Calculated properties

Formula & Space group & Case & Theory & Remark & Result & experiment \\
\hline
AlGaP₂ & No. 115 & (001) biaxial strain, ε = -1% & PBEsol & - & m_e* 0.35 mₑ & - \\
ruthenium & - & - & r2SCAN & - & atomic volume 13.5 Å3/atom & volume = 13.55 Å³/atom (diffraction) \\
CdZnS₂ & No. 156 & +4.5% biaxial strain in (11-20), no Poisson relaxation & PBEsol & - & m_e* 0.12 mₑ & - \\
YGaAl₄N₆ & No. 8 & (100) biaxial strain, ε = +4.5% & PBE & - & m_e* 0.29 mₑ & - \\
Mg₂PtO₄ & No. 74 & - & LDA & - & harmonic average of the effective mass of holes over crystal directions 1.522 mₑ & - \\
AlBN₂ & No. 12 & at 3 GPa & rev-vdW-DF2 & - & a-axis lattice constant 12.48 angstrom; b-axis length 2.735 angstrom; c lattice constant 5.010 angstrom; theoretical density 2.731 g/cm^3; average nearest-neighbor distance 1.533 angstrom; shortest center-to-vertex distance in the N coordination polyhedron 1.415 angstrom & - \\
WMoReS₆ & - & two-dimensional crystal, ε_yy = +2.4%, other strain components zero, y in-plane and ⊥ shortest lattice vector & r2SCAN & - & average nearest-neighbor distance 2.395 angstrom; distance between the outermost atomic planes 3.104 angstrom; shortest center-to-vertex distance in the W coordination polyhedron 2.415 angstrom; longest W bond length in the first coordination shell 2.416 angstrom & - \\
WMoN2 & P3m1 & +2.4% biaxial strain in the (0001) plane & PBE & - & out-of-plane strain ε_⊥ for the (0001) orientation -1.940 % & - \\
Li2BaSrH6 & P4/mmm & - & PET-MAD-S 1.6 (machine-learned potential) & - & G_VRH 44.43 GPa; VRH Young's modulus 95.34 GPa; c11 87.53 GPa; c12 13.17 GPa; c13 11.13 GPa; c33 88.90 GPa & - \\
CsCaI2Br & Pmmm & - & LDA & - & atomic volume 37.3 Å3/atom & - \\
MgZnO₂ & No. 156 & -0.8% strain applied along the [0001] axis & PBE & - & mean ε_trans 0.248 % & - \\
CdHgSTe & R3m & - & PBE & - & lowest zone-center optical phonon frequency (negative if imaginary) 22.47 cm⁻¹ & - \\
hafnium germanate & No. 65 & - & LDA & - & harmonic average of the effective mass of holes over crystal directions 1.630 mₑ & - \\
CdGeI4 & Pm & - & HSE06@PBE & - & calculated energy band gap 2.57 eV & - \\
SrHfSi₃O₉ & No. 188 & lattice fixed to that of BaHfSi₃O₉ & BLYP & - & calculated energy band gap 4.43 eV & - \\
Ga₃P₂As & No. 156 & applied [11-20]–[0001] shear of +3% & GFN1-xTB (tight binding) & - & strain energy E_s 2.025 meV/atom; shear stress 0.947 GPa & - \\
lonsdaleite germanium & - & initial structure: lonsdaleite & Tersoff (force field) & - & G_VRH 58.09 GPa; VRH Young's modulus 138.8 GPa; c11 156.7 GPa; c12 39.44 GPa; c13 31.28 GPa; c33 164.9 GPa & Ge (Fd-3m): shear modulus = 55 GPa (polycrystal, 298 K), Young's modulus = 131.9 GPa (298 K) \\
TbYAl₄ & No. 191 & +2.4% biaxial strain in (11-20), no Poisson relaxation & PBEsol & - & net spin moment 1.00 Bohr magnetons per atom & - \\
Nb₂CO₂ & - & two-dimensional crystal, biaxial in-plane strain ε = -2% & PW91 & - & density of electronic states g(E) within roughly 0.2 eV on either side of the Fermi level 0.210 states/eV per atom & - \\
RbK₅Cl₆ & No. 12 & (100) biaxial strain, ε = +0.75% & PBEsol & - & a-axis lattice constant 7.668 angstrom; b-axis length 13.46 angstrom; c lattice constant 7.772 angstrom; theoretical density 2.171 g/cm^3; average nearest-neighbor distance 3.118 angstrom; shortest center-to-vertex distance in the Cl coordination polyhedron 3.093 angstrom & - \\
InPbTe & No. 166 & at 6 GPa & rev-vdW-DF2 & - & atomic volume 32.1 Å3/atom & - \\
In₄AlP₄As & No. 8 & - & PBE & - & mean bond length between the As site and its 4 nearest neighbours 2.606 angstrom & - \\
InSn₂ & No. 3 & - & r2SCAN & - & calculated energy band gap 0.00 eV & - \\
GeSi₅N₈ & No. 6 & - & r2SCAN & - & lowest zone-center optical phonon frequency (negative if imaginary) 161.0 cm⁻¹; average electronic part of the relative permittivity 4.117; isotropically averaged refractive index n(λ → ∞) 2.029 & - \\
Au₂In₃Sb & No. 160 & (0001) biaxial strain, ε = -0.75% & PBEsol & - & a-axis lattice constant 4.614 angstrom; c lattice constant 23.27 angstrom; theoretical density 9.987 g/cm^3; average nearest-neighbor distance 2.833 angstrom; shortest center-to-vertex distance in the Sb coordination polyhedron 2.863 angstrom; longest Sb bond length in the first coordination shell 2.874 angstrom & - \\
Ce2FeAlO6 & P4/mmm & - & PET-OMat-S (machine-learned potential) & - & K_0 110 GPa & - \\
Cd₂TeSe & No. 115 & (001) biaxial strain, ε = -3% & PBEsol+D3(BJ) & without LO-TO splitting & top zone-centre optical mode 191 cm⁻¹ & - \\
NiAs-type MgTe & P63/mmc & at 3 GPa & r2SCAN0 & - & calculated energy band gap 2.58 eV & MgTe (F-43m) at ambient pressure: band gap = 3.6 eV \\
L12 MgAg3 & Pm-3m & +0.5% biaxial strain in the (001) plane & optB88-vdW & - & atomic volume 17.9 Å3/atom & unstrained MgAg3 (Pm-3m): volume = 17.34 Å³/atom (diffraction) \\
K₃GdP₂O₈ & No. 11 & - & PBE+U & - & atomic volume 14.7 Å3/atom & volume = 14.06 Å³/atom (293 K, diffraction) \\
Ga₆AlN₇ & No. 12 & (100) biaxial strain, ε = -0.5% & PBE & - & strain energy E_s 0.562 meV/atom; half-trace of the in-plane stress tensor (compression negative) -1.915 GPa & - \\
Ga₃AlAs₃Sb & No. 38 & - & r2SCAN+D4 & - & formation energy from the elements -0.39 eV atom⁻¹ & - \\